Within GGA-PBE, monoclinic CoAgCu2 in P2, monoclinic is found to have a theoretical band-gap energy of 0.00 eV.

α-CuInSe2 (-2% [001] uniaxial strain) was studied in GGA-PBE, where its lattice parameter along the a axis equals 5.910 Å, its length of lattice vector c equals 11.56 Å, its mass density equals 5.530 g/cm^3, its average nearest-neighbor distance ⟨dNN⟩ equals 2.492 Å, its shortest Se nearest-neighbour distance equals 2.439 Å and its longest center-to-vertex distance in the Se coordination polyhedron equals 2.652 Å. In the lab, unstrained CuInSe2 (chalcopyrite, I-42d) shows a = 5.778, c = 11.572 Å (single crystal, Cu:In:Se = 24.4:23.7:51.9) and a density of 5.77 g/cm³.

Within GGA-PBEsol, tetragonal Na4SrSe2I2 in P4/mmm, tetragonal is found to have a compression modulus of 18 GPa.

Within PET-OMAD-S (machine-learned potential), tetragonal ScPO4 in I-4, tetragonal (remark: without LO-TO splitting) is found to have a highest phonon wavenumber at q = 0 (without LO–TO splitting) of 1064 cm⁻¹.

orthorhombic TiB in Pnma, orthorhombic (+1.12% [001]/[010] shear strain) was studied in GGA-PBEsol, where its average nearest-neighbor distance ⟨dNN⟩ equals 2.063 Å, its shortest B nearest-neighbour distance equals 1.798 Å and its longest center-to-vertex distance in the B coordination polyhedron equals 1.811 Å.

Within MACE-MPA-0 (machine-learned potential), orthorhombic Ti3NbIrCu5 in Amm2, orthorhombic (under 8 GPa) is found to have a V/N of 13.8 Å^3/atom.

TiO2(B) in C2/m (+1.6% biaxial strain in the (001) plane) was studied in GFN1-xTB (tight binding), where its E_strain equals 4.727 meV atom⁻¹ and its average in-plane normal stress (+ tensile, − compressive) equals 4.327 GPa.

Within PET-OMat-S (machine-learned potential), Sr2HfMnO6 in P4/mmm (+2.4% biaxial strain in the (001) plane, other dimensions held) (remark: not the ground state) is found to have an E_strain of 15.60 meV atom⁻¹ and an average in-plane normal stress (+ tensile, − compressive) of 7.493 GPa.

monoclinic InGa2AlSb4 in Cm, monoclinic was studied in PET-OMAD-S (machine-learned potential), where its lowest optical phonon frequency at Γ (imaginary shown as negative) equals 33.88 cm⁻¹.

CuPt-ordered GaAlAs2 was studied in MACE-MPA-0 (machine-learned potential), where its lowest optical phonon frequency at Γ (imaginary shown as negative) equals 70.57 cm⁻¹.

tetragonal La2ZnTi3O10 in I-4m2, tetragonal (+1.6% (110) biaxial strain, out-of-plane dimension fixed) was studied in GGA-PBE, where its average nearest-neighbor distance ⟨dNN⟩ equals 2.005 Å, its shortest O nearest-neighbour distance equals 1.813 Å and its longest center-to-vertex distance in the O coordination polyhedron equals 1.994 Å.

Within GGA-PBEsol, trigonal Ga5BAs6 in P3m1, trigonal (-1.5% biaxial strain parallel to (10-10)) is found to have a theoretical band-gap energy of 0.00 eV.

Within GFN1-xTB (tight binding), trigonal WSSe in P-3m1, trigonal (+0.75% [11-20] uniaxial strain) is found to have an E_strain of 0.578 meV atom⁻¹ and a uniaxial stress (+ tensile, − compressive) of 1.359 GPa.

fluorite-type Al2Cu in Fm-3m, cubic (relaxed from Fm-3m) was studied in LDA, where its V/N equals 15.3 Å^3/atom. Measurements on Al2Cu (I4/mcm) find a volume of 14.96 Å³/atom (diffraction).

InGaAl5As7 in Cm was studied in GGA-PBE, where its V/N equals 24.3 Å^3/atom.

Within PBE+D3, hexagonal InGaSSe in P-6m2, hexagonal (-2% [1-100] uniaxial strain) is found to have a V/N of 25.6 Å^3/atom.